Calculated properties

Within GGA-PBE, a neutral Ge vacancy defect (site 3 of 5) in Ge<sub>5</sub>Si<sub>2</sub>C in P3m1 (32-atom simulation cell) is found to have a density of states within about 0.4 eV of the Fermi level of 0.187 states/eV per atom. A (001) slab of CuAsS (around 11 angstroms thick, outermost arsenic swapped out for bismuth) was studied in HSE (remark: doubtful: this k-mesh is coarse for a metal), where its work function equals 4.35 eV. Y substituting for La in LiLaSb<sub>2</sub> in P4/nmm (1-in-8 replacement) was studied in GGA-PBEsol (remark: doubtful), where its density of states within about 0.4 eV of the Fermi level equals 0.252 states/eV per atom. Within HSE06@PBE, a neutral S vacancy defect (next to 5 Bi and 1 Sb) in a sheet of Bi<sub>3</sub>SbS<sub>3</sub>Te<sub>3</sub> (20-atom simulation cell) is found to have a computed widest gap near the Fermi level of 0.841 eV and a computed gap between filled and empty levels of 0.551 eV. Within PET-OMAD-S (machine-learned potential), Ga<sub>6</sub>P<sub>3</sub>SbAs<sub>2</sub> in C2 is found to have a bulk modulus of 68 GPa. Within optB86b-vdW, Ta substituting for Nb in HfNbS<sub>4</sub> in P-3m1 (1-in-4 replacement) (remark: doubtful: it includes the strain energy of another functional's geometry) is found to have a substitution energy of -0.13 eV. AuCu2Sn3 in P-1 was studied in r²SCAN, where its density of states within about 0.4 eV of the Fermi level equals 0.331 states/eV per atom. MoPt2-type VPt<sub>2</sub>(010) (3.8 Å slab) was studied in MEAM (force field), where its surface energy equals 3.13 J/m². Within PET-OMat-S (machine-learned potential), BaHfTe<sub>3</sub>(100) in Pnma (8.0 Å slab) is found to have a surface energy of 0.26 J/m². Within GGA-PBEsol, MnSiN2 in Pna21 is found to have a largest spin moment on one atom of 3.469 μB. Within GGA-PBEsol, SiO<sub>2</sub> in Ima2 is found to have a computed widest gap near the Fermi level of 5.696 eV and a computed gap between filled and empty levels of 5.696 eV. When SiO2 (amorphous, fused silica) is measured, the band gap is 9.0 eV (298 K). Within HSE03, ScGaYAlN<sub>4</sub> in Pm is found to have a computed widest gap near the Fermi level of 2.757 eV and a computed gap between filled and empty levels of 2.757 eV. Hf2ZrS2Se4 in P3m1 was studied in r2SCAN+D3(BJ), where its lattice constant a equals 3.718 Å and its lattice constant c equals 18.24 Å. Within MACE-MPA-0 (machine-learned potential), the (10-10) surface of TiCoSi in P-62m (10.3 Å film) is found to have a surface energy of 2.70 J/m². A neutral P vacancy (next to 4 Al) in In3Al3P2Sb4 in P3m1 (36-atom cell) was studied in GGA-PBE, where its computed gap between filled and empty levels equals 0.000 eV. InAlPSb in P3m1 was studied in GGA-PBE, where its formation energy equals -0.15 eV per atom. Within r²SCAN, baddeleyite-type TiO<sub>2</sub>(001) in P2<sub>1</sub>/c (9.9 Å slab) is found to have an ionization energy of 8.04 eV. Measurements on TiO2 (P42/mnm) find an ionisation energy of 7.57 eV (single crystal, (001) face, UPS work function plus XPS valence-band edge). Within GGA-PBEsol, a neutral Sb vacancy (site 1 of 5) in Ga3Al3PSb5 in P3m1 (36-atom cell, from the pure elements) (remark: doubtful: it includes the strain energy of another functional's geometry) is found to have a formation energy of 2.39 eV. InAlSb<sub>2</sub>(11-20) in P3m1 (4.5 Å slab) was studied in r²SCAN, where its ionization energy equals 5.41 eV. Within PBE+D3(BJ), Pt<sub>3</sub>S<sub>2</sub>Se<sub>4</sub> in C2/m is found to have a mean distance from S to its 3 nearest neighbours of 2.408 Å. Within AM05, NiAs-type CrSb(10-10) (13.5 Å slab) is found to have a work function of 4.60 eV. Within GGA-PBE, the (001) surface of alpha-PbO2-type SnO2 in Pbcn (5.3 Å film) is found to have an electron affinity of 6.26 eV. As measured, SnO2 (P42/mnm) has an electron affinity of 4.8 eV. Within PET-OMat-S (machine-learned potential), Sn substituting for Al in Ti<sub>4</sub>AlC<sub>2</sub>Sb in P-6m2 (1-in-4 replacement) is found to have a substitution energy of -0.46 eV. GaIn<sub>2</sub>H<sub>9</sub> in P-3m1 was studied in PET-MAD-S 1.6 (machine-learned potential), where its shear modulus (Hill average) equals 29.58 GPa, its Young's modulus (Hill average) equals 74.90 GPa, its elastic constant C11 equals 90.39 GPa, its elastic constant C12 equals 28.86 GPa, its elastic constant C13 equals 40.67 GPa and its elastic constant C33 equals 79.56 GPa.